First-principles data

Q: What does DFT (LDA) give for 1T-hafnium(IV) selenide in #164 (remark: without LO-TO splitting)?
A: The highest optical phonon frequency at Γ is 219 1/cm.

Task: estimate the DFT-HSE06 result for ordered Ge0.25Si0.75 in #156 (at 2 GPa).
Answer: theoretical E_g^dir 1.477 eV

Task: estimate the DFT (LDA) result for MoSSe in P63mc (+1.6% uniaxial strain along [1-100]).
Answer: hole effective mass (harmonic mean over directions) 0.763 m_e, energy relative to the unstrained structure 2.683 meV per atom and uniaxial stress (tension positive) 3.153 GPa

Task: estimate the DFT (LDA) result for lithium aluminium oxide in #156.
Answer: theoretical bandgap 1.85 eV

Q: What does DFT-PBE give for GaAl3B2P6 in Cm?
A: The shortest P nearest-neighbour distance is 1.999 Å and the longest P–X distance (X = first-shell neighbor) is 2.396 Å.

Task: estimate the MACE-MPA-0 (machine-learned potential) result for Mg6SeTe5 in #65 (+2.4% (001) biaxial strain) (remark: without LO-TO splitting).
Answer: highest optical phonon frequency at Γ 190 1/cm

Q: What does DFT-PBE give for HfZr3O8 in Amm2 (+0.5% biaxial strain in the (010) plane)?
A: The CBM effective mass is 0.83 m_e.

Task: estimate the GFN1-xTB (tight binding) result for CuPt-ordered InP0.5As0.5 in #160 (+1% (0001) biaxial strain).
Answer: volume per atom 27.5 Å³/atom

Q: What does DFT-PBEsol give for TiVCN in #160 (keeping the TiNbCN lattice)?
A: The average distance from each atom to its closest neighbor is 2.150 Å and the average nearest-neighbor distance at the 6-coordinate V site is 2.154 Å.

Q: What does DFT-PBE give for HfSnO4 (hafnium tin oxide) in #65?
A: The volume per atom is 12.7 Å³/atom.

Q: What does SevenNet-0 (machine-learned potential) give for InGaAlAs3 (indium gallium aluminum arsenide) in #156?
A: The C44 is 17.85 GPa.

Task: estimate the DFT-PBEsol result for LaSb5O12 in #166 (+1% (0001) biaxial strain).
Answer: energy relative to the unstrained structure 1.901 meV per atom and average of the two in-plane principal stresses (tension taken as positive) 2.370 GPa

In experiments on Si0.5Ge0.5 (alloy, amorphous), the optical gap is 1.43 eV (film, hydrogenated a-Si,Ge:H, about 50 at.% Ge, magnetron sputtered, Tauc plot).
Q: What does DFT-r2SCAN give for ordered Si0.5Ge0.5 in #156?
A: The theoretical bandgap is 0.61 eV.

Q: What does DFT-PBEsol give for InBeN (indium beryllium nitride) in #64?
A: The a-axis lattice constant is 10.71 Å, the b lattice parameter is 5.871 Å, the length of lattice vector c is 5.026 Å, the crystallographic density D_x is 5.797 g/cc, the average distance from each atom to its closest neighbor is 1.879 Å and the shortest Be nearest-neighbour distance is 1.623 Å.

Q: What does DFT-PBEsol give for ordered Cd0.5Zn0.5S in #156?
A: The volume per atom is 22.0 Å³/atom.

When Sn (alpha-Sn, diamond structure, Fd-3m) is measured, the highest zone-centre phonon is 197 cm⁻¹ (film, Raman spectroscopy).
Q: What does optB88-vdW give for alpha-elemental tin (remark: without LO-TO splitting)?
A: The highest optical phonon frequency at Γ is 170 1/cm.